BaMn2C2 (I4/mmm); optPBE-vdW; density of states within about 0.2 eV of the Fermi energy: 0.680 states/eV per atom; electron spin polarization in an energy window around EF: -15.85 %; max. atomic spin moment ms: 0.975 Bohr magnetons
MgCdSSe (Pmc2_1); rSCAN; calculated largest energy gap near the Fermi level: 2.316 eV; calculated E_LUMO − E_HOMO: 2.316 eV
Mn4LiCo7Si4 (Amm2), middle pair; DFT-HSE06; density of states within about 0.4 eV of the Fermi energy: 0.204 states/eV per atom; electron spin polarization in an energy window around EF: 38.13 %; cell spin magnetic moment: 43.98 Bohr magnetons; max. atomic spin moment ms: 3.700 Bohr magnetons
LiTi3O6 (R3), neutral Ti vacancy (VTi) (site 3 of 3), 40-atom supercell; PBEsol+DMFT; largest local d moment surviving at long times in the paramagnet: 0.060 Bohr magnetons; max. instantaneous d moment: 1.182 Bohr magnetons
Y7ScSi8 (Pmm2), middle pair; DFT-PBEsol; density of states within about 0.4 eV of the Fermi energy: 0.544 states/eV per atom; defect pairing energy (negative when pairing is favourable): -0.039 eV
HfZrAsP (R3m); PET-OMat-S (machine-learned potential); formation enthalpy: -1.22 eV atom⁻¹
orthorhombic AgCNS, Ag-site Co (CoAg), on 1 of 8 sublattice sites; DFT-HSE06; calculated largest energy gap near the Fermi level: 2.174 eV; calculated E_LUMO − E_HOMO: 2.174 eV; cell spin magnetic moment: 2 Bohr magnetons; max. atomic spin moment ms: 1.800 Bohr magnetons; vs experimental value: AgCNS (C2/c): band gap = 3.4 eV (powder, nanostructure, diffuse reflectance)
Pd7AlGe2 (I4/mmm); DFT-r2SCAN; formation enthalpy: -0.56 eV atom⁻¹
Hf3Zr3CN5 (Pmm2), neutral N vacancy (VN) (site 5 of 5), 24-atom cell, μi = μi(pure element); optB88-vdW (remark: doubtful: it includes the strain energy of another functional's geometry); defect formation enthalpy ΔHf: 3.85 eV
Sc2IrPtIn4 (Amm2), neutral Ir-on-In antisite (IrIn) (12-fold site), 24-atom cell, μi = μi(pure element); DFT-r2SCAN; defect formation enthalpy ΔHf: 0.50 eV
SrGa2S4 (I422); DFT (LDA); formation enthalpy: -1.40 eV atom⁻¹
EuCuSb (P63/mmc), neutral Sb interstitial, 24-atom cell; WC (remark: doubtful: the average over energy may be far from the value at the Fermi level itself, and can even change the other way); density of states within about 0.4 eV of the Fermi energy: 2.104 states/eV per atom; electron spin polarization in an energy window around EF: 90.39 %
TiBiO4 (Cmcm); DFT-PBEsol; density of states within about 0.4 eV of the Fermi energy: 0.632 states/eV per atom
ZrCu4Al8 (C2/m), Zn substituting for Al (12-fold site), 1 in 16; DFT-HSE06 (remark: doubtful: it includes the strain energy of another functional's geometry); energy of substitution: -0.24 eV
wurtzite-derived ZnSiN2, Zn-site Mn (MnZn), on 1 of 8 sublattice sites; DFT (LDA); cell spin magnetic moment: 5 Bohr magnetons; max. atomic spin moment ms: 4.574 Bohr magnetons
Ti4CuSi4 (C2/m), (010) surface, 3.6 Å film; DFT-r2SCAN; surface energy per unit area: 2.42 J m⁻²
ZrNiCuSi2(100) (I-4m2), t_film = 3.7 Å; DFT-HSE06; WF: 3.95 eV
Ag2PdSn(11-20) (P-6m2), t_film = 4.5 Å; DFT-r2SCAN; surface energy per unit area: 0.75 J m⁻²
Hf2CSb(11-20) (P6_3/mmc), t_film = 8.4 Å; r²SCAN+SOC (remark: doubtful: it includes the strain energy of another functional's geometry); surface energy per unit area: 1.76 J m⁻²
SnSeTe (C2); DFT-PBEsol; V/N: 30.7 Å³/atom
Pt7Ag6 (R-3m), neutral Ag-on-Pt antisite (AgPt) (6-fold site), 52-atom supercell; DFT-r2SCAN; average nearest-neighbor outward relaxation at the defect site: 0.093 Å; largest atomic shift in the host crystal: 0.123 Å
Tl2ZrBr6, (001)-oriented slab, thickness ≈ 12 Å, indices referred to the ordered cell; DFT-HSE06; VBM depth below vacuum: 7.14 eV
Sc4ZrN4 (I4/m), Sc-site Bi (BiSc), on 1 of 16 sublattice sites; DFT-r2SCAN; density of states within about 0.4 eV of the Fermi energy: 0.348 states/eV per atom
Pt3TeS4Se, neutral Te-on-Se antisite (TeSe) in a sheet, 36-atom supercell; DFT-r2SCAN (remark: doubtful); VBM depth below vacuum: 5.56 eV
CaZrCu2 (P4/mmm), Zr-site Sc (ScZr), on 1 of 8 sublattice sites; DFT-PBEsol; energy of substitution: -0.44 eV
Li5PbNb2O8 (P2), well-separated dopants; DFT-HSE06; calculated largest energy gap near the Fermi level: 1.800 eV; calculated E_LUMO − E_HOMO: 0.761 eV
UPt5 (F-43m); DFT-HSE06; density of states within about 0.4 eV of the Fermi energy: 0.880 states/eV per atom; electron spin polarization in an energy window around EF: 54.79 %; max. atomic spin moment ms: 1.976 Bohr magnetons
ScSb5Se3Te6 (Cm), isolated sheet, number of layers: 2; HSE06+D3; cleavage energy Ecl: 0.28 J m⁻²
RbAgS3 (C2/c); PET-OMat-S (machine-learned potential); formation enthalpy: -0.43 eV atom⁻¹
TaSn2SSe5 (Cm), isolated sheet, number of layers: 2; HSE12; density of states within about 0.2 eV of the Fermi energy: 0.138 states/eV per atom
SrCaO2(110) (P4/mmm), t_film = 7.4 Å; rigid-ion Morse (force field); surface energy per unit area: 0.62 J m⁻²
Co2NiAl5 (I4mm), (100) surface, 4.0 Å film; DFT-PBEsol; density of states within about 0.2 eV of the Fermi energy: 0.677 states/eV per atom